First-principles data

PET-OMAD-S (machine-learned potential) gives the (001) surface of Ru2Ir (space group C2/m) (18.7 Å film) an E_surf of 3.3 J/m^2.
GGA-PBEsol predicts that rock-salt NaCl (space group Fm3̄m) has a mean clamped-ion dielectric constant of 2.565, an isotropically averaged refractive index n(λ → ∞) of 1.601 and an optical anisotropy Δn (ne − no) of 0.000. Measurements on it find an electronic permittivity of 2.25 (cubic) and a refractive index of 1.5443 (single crystal, at 589 nm, 293 K).
DFT-LDA gives tetragonal Mn-Fe-Co-Ni compound MnFe₃CoNi₁₁ (space group P4/mmm) an average DOS within approximately ±0.4 eV of the Fermi level of 1.071 states/eV per atom, a spin polarization P close to the Fermi level of -28.75 % and a largest on-site spin moment of 2.770 μB.
HSEsol gives CrVO4-type O₄PV (remark: not the ground state) a largest on-site spin moment of 1.882 μB. In the lab, O4PV (Cmcm) shows an ordered moment of 0.8 μB (for V, at 2 K, by neutron diffraction, on a powder).